| crystal | symmetry | system | functional | cell volume per atom [Å3/atom] | experimental value |
|---|---|---|---|---|---|
| ZrNBr | Pmmn | - | HSE06+D3(BJ) | 21 | volume 21.37 Å³/atom (diffraction) |
| Eu2FeH6 | Fm-3m | -0.5% biaxial strain in the (001) plane | LC-ωPBE | 11 | - |
| β-tin germanium | I4_1/amd | - | PBEsol | 18 | Ge (Fd-3m): volume 22.64 Å³/atom (298 K, diffraction) |
| Ra2LuBiO6 | Fm-3m | - | PBEsol | 16 | - |
| Cu4Zr2Se3S3 | Cm | - | vdW-DF2 | 23 | - |
| Cu4Al | C2/m | - | LDA | 11 | - |
| YRu | P6_3/mmc | - | r2SCAN+D3(BJ) | 23 | - |
| TiNiCuSi2 | I-4m2 | - | PBEsol | 13 | - |